First-principles data

Task: estimate the HSE result for Cu2AlBr6 (Ibam).
Answer: theoretical bandgap energy 0.52 eV

Task: estimate the HSE result for Ag4InF8 (R-3m).
Answer: maximum magnitude of the atomic-sphere moment μ(Ag) 0.23 Bohr magnetons and maximum magnitude of the atomic-sphere moment μ(F) 0.12 Bohr magnetons

Q: What does r²SCAN give for ordered Ta<sub>2.5</sub>Nb<sub>2.5</sub>Ir (No. 12)?
A: The iridium electric field gradient (V<sub>zz</sub>) is -12.7 ×10²¹ V/m², the EFG asymmetry parameter η at the Ir site is 0.22, the modulus of the iridium nuclear quadrupole coupling e²Qq/h is 251 MHz and the maximum iridium nuclear quadrupole resonance (NQR) frequency is 126 MHz.

Task: estimate the r²SCAN result for the Mössbauer hyperfine parameters of 197Au in Sr<sub>2</sub>AuGa<sub>2</sub> intermetallic (No. 12).
Answer: ΔE<sub>Q</sub>(Au) 3.90 mm/s, gold electric field gradient (V<sub>zz</sub>) 36.2 ×10²¹ V/m² and EFG asymmetry parameter η at the Au site 0.31

Task: estimate the r²SCAN result for Se at infinite dilution in Cr3Si-type Mo<sub>3</sub>Al (remark: it replaces Al).
Answer: maximum binding energy between the solute and a neighbouring vacancy 0.94 eV

Task: estimate the r²SCAN result for EuIrGa<sub>2</sub> intermetallic (No. 63).
Answer: modulus of the iridium nuclear quadrupole coupling e²Qq/h 293 MHz and maximum iridium nuclear quadrupole resonance (NQR) frequency 147 MHz

Q: What does r2SCAN shifted to the HSE06 gap+SOC give for CdTeAt (No. 12)?
A: The α<sub>direct</sub> at λ = 589 nm is 9.6 per μm.

Task: estimate the r2SCAN+rVV10 with HSE06 band edges result for Cl substituting for O in V<sub>2</sub>O<sub>5</sub> (vanadium pentoxide) (No. 63) (Wyckoff position 8f (0, 0.04, 0.12), chemical potentials set by the host's decomposition products) (remark: further charges may be stable).
Answer: ΔE<sub>f</sub>(q = +1) with the Fermi energy at the VBM -0.53 eV

Q: What does r2SCAN+SOC give for holes in Bi6GeTe10 (R-3m) (remark: The undoped crystal's own electrons and holes change the coefficient by 10 μV/K or more up to 10¹⁹ per cm³ at 300 K, up to 10²⁰ at 600 K and up to 10²⁰ at 900 K, and the second set's often at heavier doping and lower temperature too. Those values, of which some even have their sign reversed, hang on the gap, and on giving electrons and holes the same relaxation time. r2SCAN usually makes a gap too narrow. HSE06 gives these bands a gap of 0.02 eV)?
A: The maximum power factor divided by relaxation time at 300 K is 13 ×10¹⁰ W/(m K² s).

Q: What does r²SCAN give for Fe<sub>2</sub>Ni<sub>9</sub>Ir intermetallic (No. 123)?
A: The iridium electric field gradient (V<sub>zz</sub>) is -5.82 ×10²¹ V/m², the EFG asymmetry parameter η at the Ir site is 0.00, the modulus of the iridium nuclear quadrupole coupling e²Qq/h is 115 MHz and the maximum iridium nuclear quadrupole resonance (NQR) frequency is 57.4 MHz.

Task: estimate the GGA-PBEsol result for B2 GdAg.
Answer: electrical resistivity along the a axis at 300 K 20 uOhm cm, electrical resistivity along the b axis at 300 K 25 uOhm cm and ρ<sub>c</sub>(300 K) 25 uOhm cm

Q: What does r²SCAN give for CaCr2O4 (Cmcm)?
A: The Weiss constant θ is -212 K.
When CaCr2O4 (Pmmn) is measured, the Curie-Weiss temperature is -564 K (from a Curie–Weiss fit, on a single crystal).

Q: What does HSE give for N on Si's site in diamond cubic Si (Fd-3m)?
A: The 0–0 transition energy for electron capture starting from charge state +1 is 0.81 eV, the lattice relaxation energy for electron capture by the +1 charge state is 0.29 eV, the average phonon energy ⟨ħω⟩ for electron trapping at a defect of charge +1 is 20 meV, the lower-bound Huang-Rhys factor for capture of an electron by the defect with charge +1 is 15.0, the classical barrier for electron capture by multiphonon emission at a center of charge +1 is 0.23 eV and the PL band maximum ħω_max for radiative capture of a CBM electron in charge state +1 is 0.52 eV.

Q: What does DD-RSH-CAM give for S substituting for As in IrSbAs (No. 14) (remark: further charges may be stable)?
A: The (−1/+1) charge transition level above the VBM is 0.71 eV and the (−1/+1) charge transition level below the CBM is 0.38 eV.

Task: estimate the r²SCAN result for the vacancy–C complex (V<sub>N</sub>–C<sub>N</sub>) in hexagonal boron nitride.
Answer: E<sub>b</sub> for C<sub>N</sub>′ + V<sub>N</sub>′ ⇌ (C<sub>N</sub>–V<sub>N</sub>)′′ (positive means attraction) -0.49 eV

Task: estimate the r²SCAN result for a neutral Si-site vacancy in LaFe<sub>9</sub>Si<sub>4</sub> (lanthanum iron silicide) (No. 140) (Si-rich) (remark: ends as Fe on Si's site, 3.9 Å from a vacancy of Fe).
Answer: change in total magnetic moment 0.5 Bohr magnetons